formula & space group & theory & MLIP-relaxed volume (no DFT relaxation) [Å³/atom] & MLIP formation energy (MLIP-relaxed structure, no DFT relaxation) [eV/atom] & machine-learned force field energy above the hull of competing phases (MLFF-optimised geometry, not optimised by DFT) [meV/atom] & measured \\
\hline
tetragonal YCoSi & I4$_1$md & a learned potential, on a structure that the potential relaxed and DFT didn't & 17.86 & -0.660 & 103 & - \\
hexagonal Cs$_2$PdTl$_6$ & P$\bar{6}$2m & a learned potential, on a structure that the potential relaxed and DFT didn't & 33.57 & -0.088 & 93 & - \\
YCO3 & C2/m & a learned potential, on a structure that the potential relaxed and DFT didn't & 11.60 & -2.703 & 104 & - \\
LiMoN2 & P63/mmc & a learned potential, on a structure that the potential relaxed and DFT didn't & 9.37 & -0.507 & 56 & LiMoN2 (R3): formation enthalpy = -390 kJ/mol (high-temperature calorimetry) \\